{"compound": "tetragonal Cu2HfVO4", "space_group": "P4/mmm", "method": "DFT (PBE)", "magnetic moment [μB per atom]": 0.30}
{"compound": "Mn3Co3GaGe", "space_group": "P4mm", "system": "+1% uniaxial strain along [001]", "method": "DFT (PBEsol)", "density of states within about 0.2 eV of the Fermi level [states/eV per atom]": 0.904, "spin polarisation near the Fermi level [%]": 4.08, "largest spin moment on one atom [μB]": 2.231, "energy relative to the unstrained cell [meV/atom]": 0.148, "uniaxial stress, positive in tension [GPa]": 0.402}
{"compound": "BaWSb2", "space_group": "I4/mmm", "method": "DFT (LDA)", "remark": "doubtful: it includes the strain energy of another functional's geometry", "formation energy [eV per atom]": -0.26}
{"compound": "cubic Ca3PbS", "space_group": "Pm-3m", "system": "P = 1 GPa", "method": "PW91", "remark": "doubtful: differences from other cells or methods may come from unequal k-meshes, smearings or other settings", "shear modulus (Hill average) [GPa]": 28.45, "Young's modulus (Hill average) [GPa]": 69.50, "elastic constant C11 [GPa]": 101.4, "elastic constant C12 [GPa]": 11.69, "elastic constant C44 [GPa]": 20.80, "Poisson's ratio (Hill average)": 0.222}
{"compound": "Fe3Sn", "space_group": "Fm-3m", "method": "LAK", "magnetic moment [μB per atom]": 1.91, "measured": "Fe3Sn (P63/mmc): net moment 1.7 μB/atom (at 2 K, by SQUID magnetometry, on a single crystal)"}
{"compound": "2H-SiGe", "method": "DFT (PBE)", "electron effective mass [electron masses]": 0.13}
{"compound": "monoclinic SnGe3Si2N8", "space_group": "Pm", "system": "+0.8% (001) biaxial strain", "method": "CHGNet 0.3.0 (machine-learned potential)", "volume [Å³ per atom]": 12.9}
{"compound": "cubic europium hexaboride", "space_group": "Pm-3m", "method": "DFT (r2SCAN)", "largest spin moment on one atom [μB]": 6.734}